Crystal	Symmetry	System	Functional	Remark	Result	lab value
indium gallium aluminum nitride (In4GaAlN6)	Cm, no. 8	-3.6% uniaxial strain along [100], other dimensions held	PET-MAD-S 1.6 (machine-learned potential)	-	energy relative to the unstrained cell 15.56 meV/atom; uniaxial stress, positive in tension -10.08 GPa	-
molybdenum niobium nitride (Mo2NbN3)	P-6, no. 174	-0.75% uniaxial strain along [0001]	r2SCAN	-	lattice constant a 5.157 Å; lattice constant c 2.869 Å; density 8.214 g/cm³; mean distance to the nearest neighbour 2.037 Å; shortest distance from N to its first shell of neighbours 1.979 Å; longest distance from N to its first shell of neighbours 2.158 Å	-
zinc-blende ZnS	F-43m	-	B3PW91	-	computed band gap 3.58 eV	band gap 3.6 eV (sphalerite)
titanium niobium vanadium sulfide (Ti2NbVS8)	Pmmm, no. 47	+1.5% shear strain between [010] and [100]	LDA	-	density of states within about 0.4 eV of the Fermi level 0.521 states/eV per atom; largest spin moment on one atom 0.000 μB	-
rutile GeO2	P42/mnm	-1% biaxial strain in the (001) plane	PBE	-	computed smallest direct gap 1.280 eV	unstrained GeO2 (rutile, P42/mnm): band gap 4.6 eV (single crystal, spectroscopic ellipsometry)
tantalum niobium oxide (TaNbO5)	Pmm2, no. 25	+1% biaxial strain in the (100) plane	PBE	-	volume 14.4 Å³/atom	-
27R-carborundum	R3m, no. 160	-1% uniaxial strain along [1-100]	PBEsol	-	mean transverse strain 0.155 %	-
Sr2ZrHfO6	I4/m	-	vdW-DF-C09	doubtful	hole mass (harmonic mean over directions) 2.540 m_e	-